CrMnP2S6 (C2), sheet, 1 layer | rev-vdW-DF2 | E_vac − E_F 4.66 eV
anti-rutile dititanium nitride, (001) facet, 4.5 Å slab | DFT (PBE) | E_vac − E_F 3.45 eV
rocksalt indium(III) nitride (Fm-3m), (001) facet, 11.8 Å slab | PBE+D3 | E_vac − E_F 4.32 eV
fcc cobalt, (110) facet, 11.2 Å slab | DFT (PBE) | E_vac − E_F 4.42 eV [lab value: Co (fcc, Fm-3m): work function 5 eV]
W3Mo2 (C2/m), (110) facet, 8.4 Å slab | DFT (PBE) | E_vac − E_F 4.19 eV
hexagonal sodium bismuthide (P63/mmc), (0001) facet, 5.6 Å slab | DFT (PBEsol) | E_vac − E_F 3.54 eV
TaSnS4, two-dimensional (2D) nanosheet | WC | E_vac − E_F 5.50 eV
TiPtSi2 (Pmn21), (100) facet, 8.1 Å slab | DFT (PBEsol) | E_vac − E_F 4.46 eV
millerite (nickel monosulfide) (R3m), (11-20) facet, 9.4 Å slab | DFT (PBEsol) | E_vac − E_F 5.30 eV
CaPd2As2, film with its surfaces parallel to the (100) planes, around 9 Å in thickness, indices relative to the ordered structure's axes, outermost As exchanged for Si | DFT (PBEsol) | E_vac − E_F 4.13 eV
NbWS2Se2, neutral tungsten vacancy (VW) in a sheet, 36-atom supercell | DFT (r2SCAN) (remark: doubtful) | E_vac − E_F 5.89 eV
TiTaSi4 (F222), (110) facet, 6.2 Å slab | r2SCAN+rVV10 | E_vac − E_F 4.29 eV
WMoC (I-4m2), (100) facet, 4.3 Å slab | DFT (PBE) | E_vac − E_F 4.15 eV
Zr2NbMoC4 (C2/m), (010) facet, 6.4 Å slab | DFT (r2SCAN) | E_vac − E_F 3.50 eV
nickel arsenide, film with its surfaces parallel to the (11-20) planes, thickness ≈ 7 Å, Mn substituted for the outermost Ni | revPBE | E_vac − E_F 4.61 eV
GaBNSb (P3m1), (11-20) facet, 8.6 Å slab | MS2 | E_vac − E_F 4.38 eV
Ru2ZnGe (P4/mmm), (110) facet, 8.4 Å slab | vdW-DF-cx | E_vac − E_F 4.85 eV
WC-type TaC (P-6m2), (11-20) surface, 10.6 Å film | DFT (PBE) | E_vac − E_F 4.14 eV [lab value: TaC (Fm-3m): work function 3.93 eV (298 K)]
ZrWC2 (P-6m2), (11-20) surface, 9.1 Å film | DFT (PBEsol) | E_vac − E_F 3.42 eV
magnesium metal (R-3m), (0001) facet, 5.2 Å slab | DFT (PBEsol) | E_vac − E_F 3.84 eV [lab value: Mg (hcp, P63/mmc): work function 3.84 eV ((0001) face)]
fluorite-type Al2Cu (Fm-3m), (110) facet, 12.2 Å slab | PBEsol+D3 | E_vac − E_F 4.55 eV
W2Si3Ge (Amm2), (010) facet, 4.6 Å slab | DFT (PBEsol) | E_vac − E_F 4.67 eV
Fe2CoPd (P4/mmm), (110) facet, 3.9 Å slab | DFT (PBE) | E_vac − E_F 4.64 eV
WMoO6 (Amm2), two-dimensional (2D) nanosheet, 2 layers thick | LAK (remark: doubtful) | E_vac − E_F 7.86 eV
TaN, (11-20) film, about 7 Å thick | DFT (PBE) | E_vac − E_F 4.43 eV
PbBi (P4/mmm), (110) facet, 9.8 Å slab | DFT (PBE) | E_vac − E_F 3.69 eV
ZrTiSe4 (P2/m), two-dimensional (2D) nanosheet, 3 layers thick | DFT-LDA | E_vac − E_F 5.54 eV
D022-TiGa3, (100) facet, 5.7 Å slab | DFT (PBE) | E_vac − E_F 4.28 eV
AuZr2 (I4/mmm), (001) surface, 11.4 Å film | DFT (PBE) | E_vac − E_F 4.08 eV
NiAs-type palladium antimonide, (11-20) facet, 8.2 Å slab | DFT (PBEsol) | E_vac − E_F 4.79 eV
ZrCuSiAs (P4/nmm), (100) surface, 7.3 Å film | DFT (PBEsol) | E_vac − E_F 4.59 eV
CrFe2, film with its surfaces parallel to the (10-10) planes, ~10 Å slab cut parallel to {211} of the cubic parent structure, with Ru occupying the outermost Fe sites | DFT (PBE) (remark: doubtful) | E_vac − E_F 4.38 eV